Simulation summary

Formula & Space group & Method & Result & experiment \\
\hline
orthorhombic Al1 O3 Sm1 & Pnma & PBE0 & C33 403 GPa; C44 150 GPa; C66 156 GPa & - \\
Mo2N & I41/amd & DFT (r2SCAN) & formation enthalpy -0.33 eV per atom & formation enthalpy = -81.9 kJ/mol, or -0.283 eV per atom (at 298 K, by combustion calorimetry) \\
schafarzikite (FeSb₂O₄) & - & DFT-PBE & highest vibrational frequency at Γ including longitudinal-transverse optical splitting 677 1/cm & - \\
Pb2V2O5(SeO3)2 & P-1 & DFT-PBEsol & formation enthalpy -1.61 eV per atom & - \\